Formula & Space group & System & observed & Theory & Remark & Result \\
\hline
MgCo2BiO6 & R3 & (0001) in-plane biaxial strain of -3% & - & GGA-PBEsol & - & density of states within about 0.2 eV of the Fermi level 0.390 states/eV per atom; energy relative to the unstrained cell 20.08 meV/atom; mean in-plane stress, positive in tension -10.66 GPa \\
FePdNi6 & P4/mmm & - & - & PET-OMat-S (machine-learned potential) & - & shear modulus (Hill average) 84.97 GPa; Young's modulus (Hill average) 221.0 GPa; elastic constant C11 311.6 GPa; elastic constant C12 86.78 GPa; elastic constant C13 153.8 GPa; elastic constant C33 248.2 GPa \\
ZnV2O6 & Amm2 & - & ZnV2O6 (monoclinic ambient phase, C2/m): bulk modulus 129 GPa (300 K, high-pressure synchrotron powder XRD) & MACE-MPA-0+D3(BJ) (machine-learned potential) & - & bulk modulus 64 GPa \\
Pd4AgAu2 & C2 & Imm2-ordered & - & SCAN+rVV10 & - & density of states within about 0.4 eV of the Fermi level 1.016 states/eV per atom \\
Ga2Te5 & I4/m & uniaxial strain ∥ [100]: +2% & Ga2Te5 (I4/m): smallest direct gap 1.36 eV (film, optical absorption corrected for scattering) & DSH & - & computed smallest direct gap 1.841 eV \\
ordered CdTe0.75S0.25 & Pm-3m & - & - & r²SCAN & - & volume 26 Å³ per atom \\
C4H16B5NO11 & P1 & (001) in-plane biaxial strain of +0.75% & - & rVV10 & doubtful: the cell isn't fully relaxed & mean electron effective mass 0.72 electron masses \\
VSn2 & Fddd & - & - & rMS-RPBEl & doubtful: it includes the strain energy of another functional's geometry & formation energy -0.1 eV per atom \\
AlB4N5 & Imm2 & - & - & HSE & doubtful: it includes the strain energy of another functional's geometry & formation energy -1.2 eV per atom \\
Ba6HfSn3O14 & Amm2 & - & - & r2SCAN-L & doubtful: it includes the strain energy of another functional's geometry & formation energy -2.8 eV per atom \\
VAsSiO & Pmma & - & - & GGA-PBEsol & - & lattice constant a 5.515 Å; lattice constant b 3.612 Å; lattice constant c 5.391 Å; density 5.256 g/cm³; mean distance to the nearest neighbour 2.039 Å \\
LaCu2Ga2 & P4/nmm & - & - & PET-OMat-S (machine-learned potential) & - & formation energy -0.4 eV per atom \\
CrCu2ZnN & P4/mmm & - & - & r²SCAN & doubtful & bulk modulus 138 GPa \\
CaMgPb2P4 & I-4 & - & - & HSE & - & formation energy -0.2 eV per atom \\
Zr5Bi4 & P6_3/mcm & - & - & PET-MAD-S 1.6 (machine-learned potential) & without LO-TO splitting & highest zone-center phonon frequency 214 cm⁻¹ \\
CdCr2VO6 & R3 & - & - & SevenNet-0 (machine-learned potential) & - & volume 11 Å³ per atom \\